Computed values

[MACE-MPA-0+D3(BJ) (machine-learned potential)] Y2In2AlN5 in No. 166: shear modulus (VRH average) = 86.18 GPa, Young's modulus (Voigt–Reuss–Hill average) = 221.6 GPa, C11 = 290.3 GPa, C12 = 138.0 GPa, C13 = 87.41 GPa, C33 = 343.5 GPa
[HSE06@PBE] BiSbS3, two-dimensional structure, +2.4% biaxial strain in its plane: calculated band gap = 1.2 eV
[rVV10] CaSnO2 in No. 99: effective mass of electrons = 0.41 m_e
[r2SCAN] body-centered tetragonal zinc monoxide, +3% biaxial strain in the (001) plane: effective mass of electrons = 0.20 m_e [observed: unstrained ZnO (P63mc): electron mass 0.3 m_e]